First-principles data

We ran HSE06 hybrid DFT on SrCa2Zn [P4mm] and found that its lowest optical phonon frequency at Γ (imaginary shown as negative) is 74.12 1/cm. We ran SevenNet-0 (machine-learned potential) on SrCdIn [Imm2] and found that its highest Γ-point phonon frequency of the simulation cell is 108.9 1/cm. We ran mTASK on CdHgZn4Se2Te4 [No. 3] and found that its computed E_gap is 0.8 eV. When Mg8SeSTe6 [No. 6] (+2% uniaxial strain along [010], other dimensions held) is calculated with PET-MAD-S 1.6+D3(BJ) (machine-learned potential), the strain energy per atom is 2.321 meV/atom and the σ (uniaxial, tension positive) is 1.195 GPa. When Ni4Mg3In5 [No. 215] is calculated with GGA-PBEsol, the electronic DOS in a window of about ±0.4 eV centered on the Fermi energy is 0.525 states/eV per atom. When Pd3Cd [No. 25] is calculated with GGA-PBEsol, the EPC constant λ is 0.200 and the electronic MFP λe (T = 300 K) is 11.48 nm. We ran GGA-PBEsol on Ba2CuO3 [No. 71] (-0.5% uniaxial strain along [001]) and found that its computed E_gap is 0.0 eV. When Sc2CaSnO6 [No. 146] is calculated with GGA-PBEsol, the lowest optical phonon frequency at Γ (imaginary shown as negative) is 168.1 1/cm, the orientationally averaged electronic relative permittivity εr,∞ is 4.436, the n∞ (orientational average) is 2.106 and the optical anisotropy Δn (ne − no) is -0.072. We ran HSEsol on chalcopyrite copper aluminum telluride and found that its computed E_gap is 2.1 eV. When CuAlTe2 (I-42d) is measured, the band gap is 2.06 eV. When Mg2Zn3Se3TeS [No. 8] is calculated with GGA-PBEsol (remark: doubtful), the reciprocal of the direction-averaged inverse hole effective mass is 0.586 m_0. We ran HSE06 hybrid DFT on BaZrSb2O8 [No. 164] (remark: without LO-TO splitting) and found that its maximum zone-center phonon frequency (no LO-TO splitting) is 940 1/cm. We ran SevenNet-l3i5 (machine-learned potential) on Ti6VMoC4 [No. 160] (remark: without LO-TO splitting) and found that its maximum zone-center phonon frequency (no LO-TO splitting) is 689 1/cm. We ran GGA-PBEsol on Cs2CN2 [C2/m] and found that its lowest optical phonon frequency at Γ (imaginary shown as negative) is 41.22 1/cm, its orientationally averaged electronic relative permittivity εr,∞ is 3.253 and its n∞ (orientational average) is 1.804. We ran GGA-PBEsol on Ti2MoAl [No. 225] and found that its formation energy is -0.3 eV/atom. We ran r2SCAN meta-GGA on half-Heusler TiPdGe (+1.5% biaxial strain in the (110) plane) and found that its mean atomic volume is 18 Å^3/atom. Experiment gives unstrained TiPdGe (P-62m) a volume of 15.52 Å³/atom (293 K, diffraction). We ran optB86b-vdW on Ta3Pt4 [No. 139] and found that its computed E_gap is 0.0 eV. When Sn3S4Se2 [No. 12] (-4.5% uniaxial strain along [010]) is calculated with PET-MAD-S 1.6+D3(BJ) (machine-learned potential), the mean atomic volume is 24 Å^3/atom. We ran GGA-PBEsol on ZrCu2Cd [No. 225] and found that its electronic DOS in a window of about ±0.2 eV centered on the Fermi energy is 0.356 states/eV per atom and its avg. Fermi velocity vF is 5.503 10⁵ m/s. We ran r2SCAN meta-GGA on SrAuSi [No. 194] (remark: without LO-TO splitting) and found that its maximum zone-center phonon frequency (no LO-TO splitting) is 293 1/cm. We ran HSE06 hybrid DFT on MoPt2Zn [No. 123] (on the lattice of MoRh2Zn) and found that its electronic DOS in a window of about ±0.2 eV centered on the Fermi energy is 0.491 states/eV per atom and its avg. Fermi velocity vF is 4.956 10⁵ m/s. We ran PET-OMat-S (machine-learned potential) on Rb2SeCl4IBr [No. 107] (-1.2% biaxial strain in the (110) plane) and found that its mean atomic volume is 34 Å^3/atom. We ran HSE06 hybrid DFT on Lu2S2Te [No. 71] and found that its calculated density is 6.292 g/cm3, its mean NN distance is 2.744 Å, its cell parameter a is 4.098 Å, its lattice constant b is 5.273 Å, its lattice parameter c is 13.23 Å and its average nearest-neighbor distance at the 6-coordinate Lu site is 2.791 Å. When MnRe3Ga4Si4 [I4mm] (-1.5% uniaxial strain along [110]) is calculated with r2SCAN meta-GGA, the cell parameter a is 4.444 Å, the lattice parameter c is 16.04 Å, the calculated density is 10.54 g/cm3, the mean NN distance is 2.524 Å, the shortest bond length from Ga to its first coordination sphere is 2.582 Å and the longest Ga–X distance (X = first-shell neighbor) is 3.173 Å. We ran PET-MAD-S 1.6 (machine-learned potential) on NbW3 [No. 131] and found that its mean atomic volume is 17 Å^3/atom.